Simulation summary

crystal, space group, case, functional, result, experimental value
L12 YbIn3, -, -, r²SCAN, net magnetic moment 0.00 μB per atom, -
YZnPO, P4/nmm, temperature: 300, "Boltzmann equation in PET-MAD, on a structure that the potential relaxed and DFT didn't", "mean lattice thermal conductivity at 300 K by the Boltzmann equation in a learned potential 8.72 W/(m K); mean lattice thermal conductivity with one isotope of each element at 300 K by the Boltzmann equation in a learned potential 8.85 W/(m K); mean width of the phonons, as a share of their frequency, at 300 K by the Boltzmann equation in a learned potential 1.8 %; share of the lattice thermal conductivity that is tunnelling between modes at 300 K by the Boltzmann equation in a learned potential 1 %; share of the heat-carrying phonons' scattering that is by four-phonon collisions at 300 K by the Boltzmann equation in a learned potential 6 %; free path beyond which half of the heat is carried at 300 K by the Boltzmann equation in a learned potential 23.2 nm", -
BaAuP, P213, -, HSE, calculated least direct gap 1.25 eV, -
silicon dichloride (SiCl2), Pnma, -, HSE, calculated least direct gap 2.85 eV, -
Ag3PS4, I-42m, -, HSE06+D3, volume 20.9 Å³ per atom, Ag3PS4 (Pmn21): volume = 21.32 Å³/atom (diffraction)
Zr2PdH2, I4/mmm, -, r²SCAN, formation energy -0.59 eV per atom, -
NaPt2In, I4/mmm, -, r²SCAN, net magnetic moment 0.00 μB per atom, -
K3Cu3As2, R-3m, -, "r²SCAN+rVV10 with independent particles and HSE06's gap, at long wavelengths", long-wave birefringence by independent particles 0.189; long-wave refractive index by independent particles 2.66, -